First-principles data

crystal  space group  system  expt.  functional  result
Pd3Rh  Pm-3m  -  -  DFT-PBEsol  average volume per atom 14 Å³/atom
c-BN  -  -  volume = 5.91 Å³/atom (diffraction)  PET-OMat-S (machine-learned potential)  average volume per atom 6 Å³/atom
Ga₃Pt₂  P3̄m1  in the Ni₂Ga₃ lattice  -  DFT-PBEsol  basal-plane resistivity due to electron-phonon scattering at 300 K 6.806 micro-ohm cm; phonon contribution to the c-axis resistivity at 300 K 12.89 micro-ohm cm; λep 0.256; electronic MFP λe (T = 300 K) 18.97 nm
wurtzite InN  P63mc  +3% biaxial strain in the (0001) plane  -  PET-MAD-S 1.6+D3(BJ) (machine-learned potential)  energy relative to the unstrained structure 20.83 meV per atom; average in-plane stress (tensile positive) 6.895 GPa